Computed values

Task: estimate the Boltzmann equation in the hybrid HSE06 result for MgAlAsSe (Pmm2) (temperature: 300).
Answer: average lattice thermal conductivity at 300 K (HSE06) 16.2 W/mK, lattice contribution to the thermal conductivity at 300 K, minimized over direction (Boltzmann equation, HSE06 hybrid functional) 11.75 W/mK, max/min LTC anisotropy at 300 K (DFT-HSE06 + BTE) 1.83, phonon ⟨Γ/ω⟩ at 300 K (HSE06, BTE) 0.49 % and coherence fraction κC/κL at 300 K (HSE06, BTE) 1.89 %

Task: estimate the Boltzmann equation in the hybrid HSE06 result for MgSiF6 (P312) (temperature: 300).
Answer: average lattice thermal conductivity at 300 K (HSE06) 8.9 W/mK, lattice contribution to the thermal conductivity at 300 K, minimized over direction (Boltzmann equation, HSE06 hybrid functional) 7.96 W/mK, max/min LTC anisotropy at 300 K (DFT-HSE06 + BTE) 1.35, phonon ⟨Γ/ω⟩ at 300 K (HSE06, BTE) 1.55 % and coherence fraction κC/κL at 300 K (HSE06, BTE) 3.21 %

Q: What does Boltzmann equation in the hybrid HSE06 give for BeSiN2 (Pmc21) (temperature: 300)?
A: The average lattice thermal conductivity at 300 K (HSE06) is 208.0 W/mK, the lattice contribution to the thermal conductivity at 300 K, minimized over direction (Boltzmann equation, HSE06 hybrid functional) is 152.51 W/mK, the max/min LTC anisotropy at 300 K (DFT-HSE06 + BTE) is 1.92, the phonon ⟨Γ/ω⟩ at 300 K (HSE06, BTE) is 0.14 % and the coherence fraction κC/κL at 300 K (HSE06, BTE) is 0.05 %.

Task: estimate the Boltzmann equation in the hybrid HSE06 result for CsSrAsO3 (P213) (temperature: 300).
Answer: average lattice thermal conductivity at 300 K (HSE06) 0.63 W/mK, lattice contribution to the thermal conductivity at 300 K, minimized over direction (Boltzmann equation, HSE06 hybrid functional) 0.63 W/mK, max/min LTC anisotropy at 300 K (DFT-HSE06 + BTE) 1.00, phonon ⟨Γ/ω⟩ at 300 K (HSE06, BTE) 4.86 % and coherence fraction κC/κL at 300 K (HSE06, BTE) 27.76 %

Task: estimate the Boltzmann equation in the hybrid HSE06 result for Ba2CuMoO6 (Cmc21) (temperature: 300) (remark: without scattering by spins).
Answer: average lattice thermal conductivity at 300 K (HSE06) 1.62 W/mK, lattice contribution to the thermal conductivity at 300 K, minimized over direction (Boltzmann equation, HSE06 hybrid functional) 1.43 W/mK and max/min LTC anisotropy at 300 K (DFT-HSE06 + BTE) 1.23

Task: estimate the Boltzmann equation in the hybrid HSE06 result for Be2GeSiN4 (I-4) (temperature: 300).
Answer: average lattice thermal conductivity at 300 K (HSE06) 100.7 W/mK, lattice contribution to the thermal conductivity at 300 K, minimized over direction (Boltzmann equation, HSE06 hybrid functional) 94.39 W/mK, max/min LTC anisotropy at 300 K (DFT-HSE06 + BTE) 1.20, phonon ⟨Γ/ω⟩ at 300 K (HSE06, BTE) 0.18 % and coherence fraction κC/κL at 300 K (HSE06, BTE) 0.08 %

Q: What does Boltzmann equation in the hybrid HSE06 give for Er2MoO6 (P2/c) (temperature: 300)?
A: The average lattice thermal conductivity at 300 K (HSE06) is 3.78 W/mK, the lattice contribution to the thermal conductivity at 300 K, minimized over direction (Boltzmann equation, HSE06 hybrid functional) is 3.22 W/mK, the max/min LTC anisotropy at 300 K (DFT-HSE06 + BTE) is 1.40, the mean phonon Γ/ω (HSE06, 300 K) is 2.4 % and the coherence fraction κC/κL at 300 K (HSE06, BTE) is 13.80 %.

Task: estimate the Boltzmann equation in the hybrid HSE06 result for NbBO4 (I41/amd) (temperature: 300).
Answer: average lattice thermal conductivity at 300 K (HSE06) 40.5 W/mK, lattice contribution to the thermal conductivity at 300 K, minimized over direction (Boltzmann equation, HSE06 hybrid functional) 35.98 W/mK, max/min LTC anisotropy at 300 K (DFT-HSE06 + BTE) 1.38, phonon ⟨Γ/ω⟩ at 300 K (HSE06, BTE) 0.62 % and coherence fraction κC/κL at 300 K (HSE06, BTE) 1.27 %

Q: What does Boltzmann equation in the hybrid HSE06 give for Li2BaW2O8 (C2/c) (temperature: 300)?
A: The average lattice thermal conductivity at 300 K (HSE06) is 1.59 W/mK, the lattice contribution to the thermal conductivity at 300 K, minimized over direction (Boltzmann equation, HSE06 hybrid functional) is 1.36 W/mK, the max/min LTC anisotropy at 300 K (DFT-HSE06 + BTE) is 1.48, the phonon ⟨Γ/ω⟩ at 300 K (HSE06, BTE) is 3.46 % and the coherence fraction κC/κL at 300 K (HSE06, BTE) is 15.99 %.

Q: What does Boltzmann equation in the hybrid HSE06 give for Pb2TiO6 (P42/mnm) (temperature: 300)?
A: The average lattice thermal conductivity at 300 K (HSE06) is 6.2 W/mK, the lattice contribution to the thermal conductivity at 300 K, minimized over direction (Boltzmann equation, HSE06 hybrid functional) is 6.21 W/mK, the max/min LTC anisotropy at 300 K (DFT-HSE06 + BTE) is 1.01, the phonon ⟨Γ/ω⟩ at 300 K (HSE06, BTE) is 3.36 % and the coherence fraction κC/κL at 300 K (HSE06, BTE) is 9.62 %.

Q: What does Boltzmann equation in the hybrid HSE06 give for Ca2Ge3O8 (R-3m) (temperature: 300)?
A: The average lattice thermal conductivity at 300 K (HSE06) is 15.1 W/mK, the lattice contribution to the thermal conductivity at 300 K, minimized over direction (Boltzmann equation, HSE06 hybrid functional) is 11.88 W/mK, the max/min LTC anisotropy at 300 K (DFT-HSE06 + BTE) is 1.41, the phonon ⟨Γ/ω⟩ at 300 K (HSE06, BTE) is 1.45 % and the coherence fraction κC/κL at 300 K (HSE06, BTE) is 3.13 %.

Q: What does Boltzmann equation in the hybrid HSE06 give for BaSrAlTaO6 (F-43m) (temperature: 300)?
A: The average lattice thermal conductivity at 300 K (HSE06) is 7.1 W/mK, the lattice contribution to the thermal conductivity at 300 K, minimized over direction (Boltzmann equation, HSE06 hybrid functional) is 7.09 W/mK, the max/min LTC anisotropy at 300 K (DFT-HSE06 + BTE) is 1.00, the phonon ⟨Γ/ω⟩ at 300 K (HSE06, BTE) is 1.67 % and the coherence fraction κC/κL at 300 K (HSE06, BTE) is 5.06 %.

Q: What does Boltzmann equation in the hybrid HSE06 give for Be5Si2N6 (C222) (temperature: 300)?
A: The average lattice thermal conductivity at 300 K (HSE06) is 109.3 W/mK, the lattice contribution to the thermal conductivity at 300 K, minimized over direction (Boltzmann equation, HSE06 hybrid functional) is 101.52 W/mK, the max/min LTC anisotropy at 300 K (DFT-HSE06 + BTE) is 1.19, the phonon ⟨Γ/ω⟩ at 300 K (HSE06, BTE) is 0.26 % and the coherence fraction κC/κL at 300 K (HSE06, BTE) is 0.27 %.

Q: What does Boltzmann equation in the hybrid HSE06 give for zinc-blende BN (temperature: 300)?
A: The average lattice thermal conductivity at 300 K (HSE06) is 971.2 W/mK, the lattice contribution to the thermal conductivity at 300 K, minimized over direction (Boltzmann equation, HSE06 hybrid functional) is 971.23 W/mK, the max/min LTC anisotropy at 300 K (DFT-HSE06 + BTE) is 1.00, the phonon ⟨Γ/ω⟩ at 300 K (HSE06, BTE) is 0.04 % and the coherence fraction κC/κL at 300 K (HSE06, BTE) is 0.17 %.
Experiment gives BN (F-43m) a thermal conductivity of 600 W/(m K) (cubic, polycrystal).

Q: What does Boltzmann equation in the hybrid HSE06 give for LaAcAl2O6 (P4/mmm) (temperature: 300)?
A: The average lattice thermal conductivity at 300 K (HSE06) is 10.5 W/mK, the lattice contribution to the thermal conductivity at 300 K, minimized over direction (Boltzmann equation, HSE06 hybrid functional) is 10.24 W/mK, the max/min LTC anisotropy at 300 K (DFT-HSE06 + BTE) is 1.07, the phonon ⟨Γ/ω⟩ at 300 K (HSE06, BTE) is 2.20 % and the coherence fraction κC/κL at 300 K (HSE06, BTE) is 7.00 %.

Q: What does Boltzmann equation in the hybrid HSE06 give for LaZnGa2AlP4O (P63mc) (temperature: 300)?
A: The average lattice thermal conductivity at 300 K (HSE06) is 13.3 W/mK, the lattice contribution to the thermal conductivity at 300 K, minimized over direction (Boltzmann equation, HSE06 hybrid functional) is 8.65 W/mK, the max/min LTC anisotropy at 300 K (DFT-HSE06 + BTE) is 1.81, the phonon ⟨Γ/ω⟩ at 300 K (HSE06, BTE) is 1.06 % and the coherence fraction κC/κL at 300 K (HSE06, BTE) is 0.78 %.

Task: estimate the Boltzmann equation in the hybrid HSE06 result for 3R-CuAlO2 (temperature: 300).
Answer: average lattice thermal conductivity at 300 K (HSE06) 61.1 W/mK, lattice contribution to the thermal conductivity at 300 K, minimized over direction (Boltzmann equation, HSE06 hybrid functional) 53.29 W/mK, max/min LTC anisotropy at 300 K (DFT-HSE06 + BTE) 1.44, phonon ⟨Γ/ω⟩ at 300 K (HSE06, BTE) 0.83 % and coherence fraction κC/κL at 300 K (HSE06, BTE) 0.24 %
Measurements on CuAlO2 (R-3m) find a thermal conductivity of 3.5 W/(m K) (delafossite, 298 K).

Q: What does Boltzmann equation in the hybrid HSE06 give for AlAsO4 (Cmmm) (temperature: 300)?
A: The average lattice thermal conductivity at 300 K (HSE06) is 50.2 W/mK, the lattice contribution to the thermal conductivity at 300 K, minimized over direction (Boltzmann equation, HSE06 hybrid functional) is 25.88 W/mK, the max/min LTC anisotropy at 300 K (DFT-HSE06 + BTE) is 2.73, the phonon ⟨Γ/ω⟩ at 300 K (HSE06, BTE) is 0.83 % and the coherence fraction κC/κL at 300 K (HSE06, BTE) is 0.67 %.

Q: What does Boltzmann equation in the hybrid HSE06 give for HfSiO4 (I41/amd) (temperature: 300)?
A: The average lattice thermal conductivity at 300 K (HSE06) is 19.4 W/mK, the lattice contribution to the thermal conductivity at 300 K, minimized over direction (Boltzmann equation, HSE06 hybrid functional) is 18.26 W/mK, the max/min LTC anisotropy at 300 K (DFT-HSE06 + BTE) is 1.19, the phonon ⟨Γ/ω⟩ at 300 K (HSE06, BTE) is 1.00 % and the coherence fraction κC/κL at 300 K (HSE06, BTE) is 1.76 %.
Experimentally, it has a thermal conductivity of 13.3 W/(m K) (polycrystal, 97.6% dense, 303 K, laser flash and hot disk).

Q: What does Boltzmann equation in the hybrid HSE06 give for rock-salt LuN (temperature: 300)?
A: The average lattice thermal conductivity at 300 K (HSE06) is 30.4 W/mK, the lattice contribution to the thermal conductivity at 300 K, minimized over direction (Boltzmann equation, HSE06 hybrid functional) is 30.40 W/mK, the max/min LTC anisotropy at 300 K (DFT-HSE06 + BTE) is 1.00, the phonon ⟨Γ/ω⟩ at 300 K (HSE06, BTE) is 1.30 % and the coherence fraction κC/κL at 300 K (HSE06, BTE) is 0.51 %.

Task: estimate the Boltzmann equation in the hybrid HSE06 result for Rb2Si4O9 (P-1) (temperature: 300).
Answer: average lattice thermal conductivity at 300 K (HSE06) 1.29 W/mK, lattice contribution to the thermal conductivity at 300 K, minimized over direction (Boltzmann equation, HSE06 hybrid functional) 0.50 W/mK, max/min LTC anisotropy at 300 K (DFT-HSE06 + BTE) 4.20, phonon ⟨Γ/ω⟩ at 300 K (HSE06, BTE) 6.71 % and coherence fraction κC/κL at 300 K (HSE06, BTE) 34.80 %

Task: estimate the Boltzmann equation in the hybrid HSE06 result for ordered Mg0.5Zn0.5S (P-4m2) (temperature: 300).
Answer: average lattice thermal conductivity at 300 K (HSE06) 17.5 W/mK, lattice contribution to the thermal conductivity at 300 K, minimized over direction (Boltzmann equation, HSE06 hybrid functional) 14.97 W/mK, max/min LTC anisotropy at 300 K (DFT-HSE06 + BTE) 1.25, phonon ⟨Γ/ω⟩ at 300 K (HSE06, BTE) 0.94 % and coherence fraction κC/κL at 300 K (HSE06, BTE) 0.52 %

Task: estimate the Boltzmann equation in the hybrid HSE06 result for HfSnO4 (Cmmm) (temperature: 300).
Answer: average lattice thermal conductivity at 300 K (HSE06) 33.9 W/mK, lattice contribution to the thermal conductivity at 300 K, minimized over direction (Boltzmann equation, HSE06 hybrid functional) 25.34 W/mK, max/min LTC anisotropy at 300 K (DFT-HSE06 + BTE) 1.92, phonon ⟨Γ/ω⟩ at 300 K (HSE06, BTE) 1.03 % and coherence fraction κC/κL at 300 K (HSE06, BTE) 0.97 %

Task: estimate the Boltzmann equation in the hybrid HSE06 result for CuMg5O6 (C2/m) (temperature: 300) (remark: without scattering by spins).
Answer: average lattice thermal conductivity at 300 K (HSE06) 20.3 W/mK, lattice contribution to the thermal conductivity at 300 K, minimized over direction (Boltzmann equation, HSE06 hybrid functional) 9.98 W/mK and max/min LTC anisotropy at 300 K (DFT-HSE06 + BTE) 2.88